We ran r2SCAN+U on CuAs2O6 in C2/m, no. 12 and found that its magnetic moment is 0.0 μB per atom.

We ran HSEsol on the calcium aluminum telluride CaAl2Te4 in P4/nbm, no. 125 and found that its magnetic moment is 0.0 μB per atom.

We ran r²SCAN on NaMgBO3 in C2/m and found that its magnetic moment is 0.0 μB per atom.

We ran r²SCAN on the tantalum ruthenium silicide TaRu5Si4 in R-3m, no. 166 and found that its magnetic moment is 0.0 μB per atom.

When the neodymium platinum oxide Nd2PtO4 in I4/mmm, no. 139 is calculated with r²SCAN (remark: 4f moments left out), the magnetic moment is 0.0 μB per atom.

We ran r2SCAN+rVV10 on rock-salt GaTe in Fm-3m and found that its magnetic moment is 0.0 μB per atom.

When Pb7SnTe8 in Fm-3m is calculated with r2SCAN+rVV10, the magnetic moment is 0.0 μB per atom.

When the rubidium copper telluride RbCuTe2 in P4/nmm, no. 129 is calculated with r2SCAN+rVV10, the magnetic moment is 0.0 μB per atom.

When intermetallic YSc2Mg2 in I4/mmm, no. 139 is calculated with r²SCAN, the magnetic moment is 0.2 μB per atom.

When the cerium copper germanide CeCuGe in P6_3/mmc, no. 194 is calculated with r²SCAN (remark: the magnetic order is undecided), the magnetic moment is 0.3 μB per atom. When CeCuGe (P63/mmc) is measured, the saturation moment per atom is 0.4 μB (powder, 4.2 K, magnetization to 35 T extrapolated to zero field).

When NaLaTi2O6 in R3 is calculated with r²SCAN, the magnetic moment is 0.0 μB per atom.

We ran r²SCAN on VNb7Si8O32 in Cm, no. 8 (remark: the magnetic order is undecided) and found that its magnetic moment is 0.0 μB per atom.

We ran r2SCAN+rVV10 on the cadmium zinc beryllium selenide Cd24ZnBe7Se32 in P-43m, no. 215 and found that its magnetic moment is 0.0 μB per atom.

We ran r2SCAN+rVV10 on the zirconium osmium hydride ZrOsH3 in Cmcm, no. 63 and found that its magnetic moment is 0.0 μB per atom.

When the bismuth niobium oxide Bi5Nb3O15 in Pnc2, no. 30 is calculated with r2SCAN+rVV10, the magnetic moment is 0.0 μB per atom.

When the lanthanum platinum niobium oxide La7PtNb24O72 in P1, no. 1 is calculated with r²SCAN (remark: the magnetic order is undecided), the magnetic moment is 0.0 μB per atom.

When intermetallic PdAu2Ga3 in Pmc2_1, no. 26 is calculated with r²SCAN, the magnetic moment is 0.0 μB per atom.

When Zn3(AsO4)(BO3) in Pna21 is calculated with r²SCAN, the magnetic moment is 0.0 μB per atom.

When intermetallic Zr2MnIr3 in R-3m, no. 166 is calculated with r²SCAN, the magnetic moment is 0.0 μB per atom.

We ran r2SCANh on the hafnium copper silicide HfCu6Si2 in P4/mmm, no. 123 and found that its magnetic moment is 0.0 μB per atom.

When Ba3Dy4O9 in R32 is calculated with r²SCAN (remark: 4f moments left out), the magnetic moment is 0.0 μB per atom.

We ran r²SCAN on the rubidium potassium oxide Rb3KO2 in C2/m, no. 12 and found that its magnetic moment is 0.0 μB per atom.

When Fe5SiB2 in I4/mcm, no. 140 is calculated with r²SCAN, the magnetic moment is 1.4 μB per atom. In experiments on it, the net moment is 1.13 μB/atom (at 5 K, from the magnetisation in 5 T, on a polycrystal).

We ran r2SCAN+rVV10 on the scandium hafnium nitride ScHfN2 in P6_3/mmc, no. 194 (remark: the magnetic order is undecided) and found that its magnetic moment is 0.1 μB per atom.

We ran r²SCAN on PbZrO3 (PZO) in Amm2, no. 38 and found that its magnetic moment is 0.0 μB per atom.

We ran r²SCAN on Al9Sb8N in P1 and found that its magnetic moment is 0.0 μB per atom.

When BeMgSi2N4 in I-4, no. 82 is calculated with r²SCAN, the magnetic moment is 0.0 μB per atom.

When the barium strontium tin oxide Ba24Sr7SnO32 in R3m, no. 160 is calculated with r2SCAN0, the magnetic moment is 0.0 μB per atom.

When the vanadium chromium carbide V2Cr2C3 in C2/m, no. 12 is calculated with PBEsol, the magnetic moment is 0.0 μB per atom.

We ran r²SCAN on the potassium barium tungsten oxide KBa7W8O32 in I-4, no. 82 (remark: the magnetic order is undecided) and found that its magnetic moment is 0.0 μB per atom.

When the potassium iron fluoride K2FeF5 in C2/m, no. 12 is calculated with r2SCAN+U, the magnetic moment is 0.0 μB per atom.

We ran r2SCAN+rVV10 on Hg7WAs8P8 in P1, no. 1 and found that its magnetic moment is 0.0 μB per atom.